Compound; Space group; Case; measured; Functional; Result
VTaTi₂C₄; R3̄m; spin polarization neglected; -; r2SCAN; "calculated density 7.74 g/cc; atomization energy per atom 7.38 eV atom⁻¹; DOS at E_F 0.309 per eV per atom"
AlTaMg₂B₈; P6/mmm; spin-orbit: if heavy; -; the Boltzmann equation for a metal (on r2SCAN's electron-phonon coupling, with PBEsol's spin-orbit correction); "phonon contribution to the electrical resistivity at 300 K 10.88 micro-ohm cm; ρ_ph(300 K) along the best-conducting direction (r2SCAN, SOC-corrected where applicable) 8.16 micro-ohm cm; resistivity anisotropy ρ_max/ρ_min (r2SCAN, with any spin-orbit correction) 4.02; conduction-electron mean free path at 300 K calculated with r2SCAN plus any correction for spin-orbit interaction 18.5 nm; r2SCAN Drude scattering time τ of electrons at 300 K, including any SOC correction 17.7 fs; line resistivity at 8 nm linewidth and 300 K (square cross-section, r2SCAN with any spin-orbit coupling correction) 18.8 micro-ohm cm"
CuAu-ordered AlCuSe₂; -; -; AlCuSe2 (I-42d): band gap = 2.67 eV (direct); HSE06; theoretical band gap E_g 1.91 eV
rhombohedral CsGeCl₃; R3m; -; -; r2SCAN+rVV10; "shear modulus G 9 GPa; modulus of elasticity 23 GPa"
V₇Nb₂Ta₂Ge; P3̄m1; -; -; PBEsol; enthalpy of formation -0.21 eV atom⁻¹
SiSF₈; P4̄; (100) surface plane; -; r2SCAN+rVV10; ionisation energy 9.42 eV
V₂O₅; P2₁/c; -; V2O5 (Pmmn): band gap = 2.34 eV; r2SCANh; theoretical band gap E_g 2.69 eV
TlLa2NbW2O12; C2/c; temperature: 300; -; Boltzmann equation in r2SCAN; "lattice thermal conductivity (κ_xx + κ_yy + κ_zz)/3 at 300 K (r2SCAN, BTE) 1.00 W m⁻¹ K⁻¹; κ_lat along the lowest-conductivity axis (T = 300 K, BTE, r²SCAN) 0.89 W m⁻¹ K⁻¹; ratio of maximum to minimum directional lattice thermal conductivity at 300 K from the Boltzmann transport equation with the r2SCAN functional 1.22; mean relative phonon linewidth at 300 K (r2SCAN) 4.9 %; off-diagonal fraction κ_OD/κ_L at 300 K (BTE, r2SCAN) 47.93 %"
Sn₂ThO₆; C2/m; -; -; HSE06; mean atomic volume 14.4 Å³ per atom
MgSi₂H₂Br₂; R3̄m; temperature: 300, mass of: Si, mass: 118.7; -; Boltzmann equation in r2SCAN+rVV10, with Si's mass set to 118.7; κ-weighted median phonon MFP at 300 K with mass substitution on one element (Boltzmann transport, r2SCAN meta-GGA) 16.1 nm
W₂ScC₃; Immm; -; -; r2SCAN; magnetic moment per atom 0.00 μB per atom
GaBe₂LiTe₄; I4̄2m; -; -; r2SCAN; mean atomic volume 25.8 Å³ per atom
AlZr₃C; Cmcm; -; -; r2SCAN; "shear modulus G 94 GPa; modulus of elasticity 229 GPa"
AgNa₂PO₄; Pmn2₁; -; -; G0W0@r2SCAN; "G0W0 onset of fast impact ionisation for electrons 11.0 eV; theoretical G₀W₀ QP energy gap taken as input to the ionization rates 4.96 eV; onset energy of fast impact ionization for holes (G0W0) 18.9 eV; G0W0 quasiparticle lifetime of electrons 15 eV above the conduction band minimum 2.91 fs"
Th₃P₄; I4̄3d; temperature: 300; -; r2SCAN; κ_ph ∥ c (300 K, BTE, r2SCAN) 4.46 W m⁻¹ K⁻¹
Ni₆GeO₈; Fm3̄m; -; -; HSE06; "HSE06 maximum zone-center phonon frequency without the non-analytical term correction 636 1/cm; integrated molar absorption coefficient of the strongest IR line at the HSE06 level 4683 km/mol per formula unit; HSE06 total integrated infrared absorption intensity per unit volume 57.87 km/mol per Å³; HSE06 intensity of the strongest IR band as a share of the total IR intensity 56 %; HSE06 frequency of the most intense IR mode 415 1/cm"
Zn₁₃Sb₈As₂; C2; -; -; r2SCAN; B_0 50 GPa
InBa₄O; Cmcm; -; -; optB86b-vdW; "maximum local moment m_max 0.05 μ_B; magnetization 0.05 T; unsigned degree of spin polarisation at E_F 33 %"
NbO2; Pnma; -; NbO2 (I41/a): volume = 11.71 Å³/atom (diffraction); r2SCAN; mean atomic volume 12.7 Å³ per atom
NbHfCd₂O₆; R3̄; -; -; r2SCAN; "shear modulus G 28 GPa; modulus of elasticity 77 GPa"
Co₂CaO₄; Cmcm; -; -; HSE06; theoretical E_g^dir 2.94 eV
Ti₃ZrN₃; Cm; -; -; PBEsol; "Allen–Dynes logarithmic average frequency 35.7 meV; London magnetic penetration depth of the defect-free crystal 61 nm; intrinsic coherence length ξ_0 741 nm; electron–phonon coupling constant times mean square phonon energy 789 meV²"
PdAg₂O₂; Immm; -; -; HSE06+D3; "theoretical E_g^dir 2.33 eV; calculated density 8.92 g/cc; formation energy ΔE_cp relative to the most competing phases 31 meV/atom"
Ga₃Se₂O₈F₅; C2/c; -; -; HSE06; magnetic moment per atom 0.00 μB per atom
Ca₄Ba₃Cs; P4/mmm; -; -; r2SCAN; "calculated density 2.47 g/cc; atomization energy per atom 1.84 eV atom⁻¹; DOS at E_F 0.78 per eV per atom"
Nb₄Sr₃O₈Te; P2₁/m; -; -; HSE06; theoretical band gap E_g 1.83 eV
LiMg6B2; P-6m2; spin-orbit: if heavy; -; r2SCAN with the coupling to phonons; γ (r2SCAN, with SOC correction if any) 8.51 mJ/(mol K²)
Sc₆TeO₁₂; R3̄; -; -; r2SCAN; mean atomic volume 14.7 Å³ per atom
ReTa₃C₂; P4mm; -; -; r2SCAN; theoretical band gap E_g 0.00 eV
NbPO₂N₂; I4₁md; (110) surface plane; -; r2SCAN; γ_surf 1.10 J/m^2
Na4Ga3Ge3O12Br; P-43n; -; -; DD-r2SCANH with spin-orbit coupling; bandgap difference (lowest direct − fundamental, DD-r2SCANH) 0.00 eV
Al₄Pt; C2/m; -; -; r2SCAN; "calculated density 5.97 g/cc; formation energy ΔE_cp relative to the most competing phases 12 meV/atom; atomization energy per atom 4.58 eV atom⁻¹; DOS at E_F 0.10 per eV per atom"